First-principles data

PBEsol run on Sc4RuCo2Zn (R-3m) finished: lowest zone-center optical phonon frequency (negative if imaginary) = 97.92 cm⁻¹
MACE-MPA-0 (machine-learned potential) run on PbSnSb2O8 (C2/m) finished: lowest zone-center optical phonon frequency (negative if imaginary) = 34.37 cm⁻¹
SevenNet-l3i5 (machine-learned potential) run on MnCo15 (Pm-3m) finished: lowest zone-center optical phonon frequency (negative if imaginary) = -69.66 cm⁻¹
HSE06 run on BaZrN2 (R-3m) finished: lowest zone-center optical phonon frequency (negative if imaginary) = -96.34 cm⁻¹
PBEsol run on Mn2Rh3Ge (P-3m1) finished: lowest zone-center optical phonon frequency (negative if imaginary) = 146.1 cm⁻¹
r2SCAN+D3(BJ) run on C4Cl3CoO4Si (R3) finished: lowest zone-center optical phonon frequency (negative if imaginary) = 55.00 cm⁻¹
HISS run on CrCu7 (Fm-3m) finished: lowest zone-center optical phonon frequency (negative if imaginary) = 95.23 cm⁻¹
rVV10 run on C4H4O2 (P-1) finished: lowest zone-center optical phonon frequency (negative if imaginary) = 68.23 cm⁻¹
PBEsol run on RbKBrI (P4/mmm), +0.8% biaxial strain in the (110) plane finished: lowest zone-center optical phonon frequency (negative if imaginary) = 27.83 cm⁻¹, average electronic part of the relative permittivity = 2.728, polarization-averaged long-wavelength refractive index = 1.652
r2SCAN run on Au3Ge (Pm-3m) finished: lowest zone-center optical phonon frequency (negative if imaginary) = 36.00 cm⁻¹
PBEsol run on YAlN2 (C2/m) finished: lowest zone-center optical phonon frequency (negative if imaginary) = -243.6 cm⁻¹, average electronic part of the relative permittivity = 8.165, polarization-averaged long-wavelength refractive index = 2.857
PBEsol run on SrB2O4 (Cccm) finished: lowest zone-center optical phonon frequency (negative if imaginary) = 45.35 cm⁻¹, strong optical absorption onset E_onset at 10 μm⁻¹ = 8.063 eV, spectral reflectance at 589 nm = 7.537 %, n(589 nm) = 1.757, imaginary refractive index (589 nm) = 0.000, n(193 nm) = 1.969; vs observed: SrB2O4 (Pbcn): refractive index = 1.65 (powder, at 589 nm, middle principal value, grain immersion)
PET-OMat-S (machine-learned potential) run on V3W6Mo2 (C2/m) finished: lowest zone-center optical phonon frequency (negative if imaginary) = 59.53 cm⁻¹
r2SCAN run on CsCuGeF6 (P312) finished: lowest zone-center optical phonon frequency (negative if imaginary) = -50.81 cm⁻¹
SevenNet-l3i5 (machine-learned potential) run on CoAl2SeO8 (Cmmm) finished: lowest zone-center optical phonon frequency (negative if imaginary) = 141.9 cm⁻¹
rVV10 run on C13H9NSe (P212121) finished: lowest zone-center optical phonon frequency (negative if imaginary) = 20.21 cm⁻¹